Crystal; Space group; Functional; Result; lab value
Cu2BaS2; I41/amd; r²SCAN; "gap slope with pressure -23.5 meV/GPa; theoretical gap slope with log volume 0.95 eV; theoretical least direct gap slope with log volume 1.11 eV; hydrostatic bulk modulus 40.5 GPa"; -
Ca2NiIrO6; P21/c; r²SCAN+U; "gap slope with pressure -3.3 meV/GPa; theoretical gap slope with log volume 0.52 eV; theoretical least direct gap slope with log volume 0.52 eV; log moment slope with log volume 0.27; hydrostatic bulk modulus 156 GPa"; -
C8H6N2O4; C2221; r²SCAN+rVV10; "gap slope with pressure -104 meV/GPa; theoretical gap slope with log volume 1.70 eV; theoretical least direct gap slope with log volume 1.43 eV; hydrostatic bulk modulus 16.4 GPa"; -
CrIn3F6; R-3; r²SCAN+U; "gap slope with pressure -163 meV/GPa; theoretical gap slope with log volume 4.09 eV; theoretical least direct gap slope with log volume 4.09 eV; log moment slope with log volume 0.00; hydrostatic bulk modulus 25.0 GPa"; -
AuBa2P; R-3m; r²SCAN+rVV10; "gap slope with pressure -18.8 meV/GPa; theoretical gap slope with log volume 0.56 eV; theoretical least direct gap slope with log volume 0.18 eV; hydrostatic bulk modulus 30.0 GPa"; -
AlMgY3S7; P63; r²SCAN; "gap slope with pressure -4.7 meV/GPa; theoretical gap slope with log volume 0.29 eV; theoretical least direct gap slope with log volume -0.17 eV; hydrostatic bulk modulus 61.3 GPa"; -
chalcopyrite CdGeAs2; I-42d; r²SCAN+rVV10; "gap slope with pressure 87.2 meV/GPa; theoretical gap slope with log volume -5.58 eV; theoretical least direct gap slope with log volume -5.58 eV; hydrostatic bulk modulus 64.0 GPa"; pressure slope of the gap = 93 meV/GPa (chalcopyrite, 300 K, absorption), bulk modulus = 69.9 GPa (from the measured elastic constants of Hailing et al. 1982)
ZnSr2SbN; P21/m; r²SCAN+rVV10; "gap slope with pressure -20.1 meV/GPa; theoretical gap slope with log volume 1.02 eV; theoretical least direct gap slope with log volume 1.12 eV; hydrostatic bulk modulus 50.8 GPa"; -